Computed values

Rh3W (space group I4/mmm), under 5 GPa pressure by MACE-MPA-0 (machine-learned potential) -> V/N 14.4 Å³/atom [lab value: Rh3W (P63/mmc) at ambient pressure: volume 14.00 Å³/atom (diffraction)]
Au2CdF8 (space group C2/m) by r2SCAN+rVV10 -> V/N 14.7 Å³/atom [lab value: Au2CdF8 (P4/mcc): volume 15.55 Å³/atom (diffraction)]
ZnN (space group F-43m) by BEEF-vdW -> V/N 12.4 Å³/atom
BaPdZn2In (space group Imm2), at 2 GPa by PET-MAD-S 1.6 (machine-learned potential) -> V/N 22.5 Å³/atom
ScNaO2 (space group R-3m), under 12 GPa pressure by SevenNet-0 (machine-learned potential) (remark: doubtful: it relaxed to a cell whose proportions differ from the given one's by over 8%) -> V/N 13.8 Å³/atom
Cu2HgSnS4 (space group I-42m), -1.5% biaxial strain in the (001) plane by r2SCAN+SOC -> V/N 21.0 Å³/atom
VZrSi2O7 (space group C2) by r²SCAN -> V/N 11.7 Å³/atom
NaRbCsP (space group P63mc) by AM05 -> V/N 36.3 Å³/atom
Zr3CuAu2Ga3Sn3 (space group P-1), -3% biaxial strain in the (010) plane by HSE06 -> V/N 18.4 Å³/atom
Pd3PtGeSi3 (space group P4mm) by HSE06 -> V/N 14.7 Å³/atom
Mg4LaGe3 (space group P4/mmm) by r²SCAN -> V/N 21.9 Å³/atom
SnHgSe (space group Cmme), -2% (001) biaxial strain by r2SCAN+rVV10 -> V/N 25.6 Å³/atom
CdPbAg2Cl6 (space group R3) by r²SCAN -> V/N 26.0 Å³/atom
AlAsS4 (space group I-4) by PET-MAD-S 1.6+D3(BJ) (machine-learned potential) -> V/N 23.4 Å³/atom
Ag4TeSe (space group P4mm) by vdW-DF3-opt1 -> V/N 24.6 Å³/atom
K2NiF4-type ZnRb2F4 (space group I4/mmm) by LDA -> V/N 15.5 Å³/atom